Formula & Space group & System & Theory & Remark & Result & measured \\
\hline
La4InTe3 & I4/mmm & (100) surface, 12.8 Å film & HSE06 & - & average DOS within approximately ±0.2 eV of the Fermi level 0.318 states/eV per atom & - \\
MgZnO$_{2}$ & No. 26 & P replacing O (next to 3 Mg and 1 Zn), site fraction 1/16 & r²SCAN & - & lattice parameter a 3.251 Å; unit-cell parameter b 11.61 Å; c-axis length 5.231 Å; ⟨d$_{NN}$⟩ (dopant site, 4-fold coordination) 2.367 Å; relative variation of the volume per atom 4.419 % & - \\
BiB$_{2}$O$_{4}$F & No. 145 & Zn replacing B (next to 1 F and 3 O), site fraction 1/6 & HSE06 & - & theoretical widest gap in the density of states around E$_{F}$ 3.311 eV; theoretical E$_{gap}$ (HOMO-LUMO) 1.770 eV; M$_{tot}$ per cell 1 μ_B; largest local magnetic moment (spin contribution) 0.569 μ_B & undoped BiB2O4F (P32): band gap = 4.43 eV (powder, 295 K, UV-Vis diffuse reflectance) \\
dinickel boride & No. 225 & - & PBEsol & - & average DOS within approximately ±0.2 eV of the Fermi level 0.393 states/eV per atom; average Fermi velocity 5.314 10⁵ m/s & - \\
Mg$_{2}$Zn$_{3}$Al & No. 166 & - & PBEsol & - & average DOS within approximately ±0.4 eV of the Fermi level 0.330 states/eV per atom & - \\
MoAl & P4/nmm & (100) surface, 4.8 Å film & WC & - & average DOS within approximately ±0.2 eV of the Fermi level 0.848 states/eV per atom & - \\
W$_{3}$MoC$_{4}$ & No. 187 & - & r²SCAN & - & average DOS within approximately ±0.4 eV of the Fermi level 0.162 states/eV per atom & - \\
BaSnS$_{3}$ & No. 62 & - & HSEsol & - & theoretical energy band gap 1.73 eV & - \\
Sr$_{2}$ZnAl$_{3}$ & No. 8 & (010) surface plane, film thickness 7.0 Å & r²SCAN & - & mean distance to the closest neighbouring atom 2.882 Å; height difference between the highest and lowest nuclei in the film 5.535 Å; minimum atomic pair distance r$_{min}$ 2.585 Å & - \\
fcc elemental rhodium & - & - & rev-vdW-DF2 & - & average DOS within approximately ±0.4 eV of the Fermi level 1.411 states/eV per atom & - \\
Al6BP7 & R3m & neutral P vacancy (site 4 of 7), 56-atom cell & r²SCAN & - & mean outward NN displacement Δr around the defect -0.199 Å; greatest distance moved by any host atom 0.384 Å & - \\
A15 Mo3Al & Pm-3n & W substituting for Al, 1 in 8 & LAK & doubtful: it includes the strain energy of another functional's geometry & ΔE$_{sub}$ 1.91 eV & - \\